HSE06 run on orthorhombic Nb11Ta (Cmmm), at 6 GPa finished: volume = 17 Å³/atom
r²SCAN run on YNi2B2 (Fddd), +2% uniaxial strain along [001] finished: volume = 12 Å³/atom
MACE-MPA-0 (machine-learned potential) run on monoclinic BeAg2SnTe4 (C2) finished: volume = 31 Å³/atom
HSE06 run on hexagonal Ba4Pt2AuZn (P-6m2), +0.8% biaxial strain in the (11-20) plane finished: volume = 40 Å³/atom
PET-OMAD-S (machine-learned potential) run on rhombohedral Pd2S3 (R-3) finished: volume = 18 Å³/atom
rVV10 run on triclinic C4H12F4O2S2Sn2 (P-1) finished: volume = 12 Å³/atom; vs experiment: volume 11.90 Å³/atom (100 K, diffraction)
rVV10 run on monoclinic TiCr2S6 (C2/m), +0.75% uniaxial strain along [010] finished: volume = 18 Å³/atom
PET-OMAD-S+D3(BJ) (machine-learned potential) run on monoclinic SbAs5S3Se6 (Cm) finished: volume = 21 Å³/atom
PET-OMAD-S (machine-learned potential) run on SrSnS2 (R-3m) finished: volume = 26 Å³/atom
rev-vdW-DF2 run on trigonal SrAt2 (strontium astatide) (P-3m1) finished: volume = 48 Å³/atom
r²SCAN run on Zr2CrAg (P4/mmm) finished: volume = 19 Å³/atom
PBEsol run on cubic TbPtBi (F-43m) finished: volume = 25 Å³/atom
PET-OMat-S (machine-learned potential) run on rhombohedral Y4SeO2 (R-3m), +0.5% biaxial strain in the (11-20) plane finished: volume = 20 Å³/atom
PBEsol run on cubic CdSc2O4 (Fd-3m), at 4 GPa finished: volume = 13 Å³/atom
PBEsol run on tetragonal NbVO5 (P4/nmm), -1% uniaxial strain along [001] finished: volume = 13 Å³/atom
HSE06 run on monoclinic MgHg2S3 (Cc) finished: volume = 25 Å³/atom